Task: estimate the HSEsol result for the Rb-Bi compound RbBi$_{2}$ [Fd$\bar{3}$m].
Answer: T$_{D}$ 119 K
In experiments on it, the Debye temperature is 127 K (single crystal, calorimetric, low-temperature specific heat).

Task: estimate the HSE06+D3 result for calcium copper oxide (Ca$_{2}$CuO$_{3}$) [Immm].
Answer: T$_{D}$ 605 K
In experiments on Ca2CuO3 (Immm), the Debye temperature is 521 K (single crystal, calorimetric, heat capacity).

Task: estimate the HSEsol result for ZrSiS [P4/nmm].
Answer: T$_{D}$ 593 K

Task: estimate the B3LYP result for monoclinic Cu2GeS3 [Cc].
Answer: T$_{D}$ 350 K
In the lab, it shows a Debye temperature of 254 K (300 K).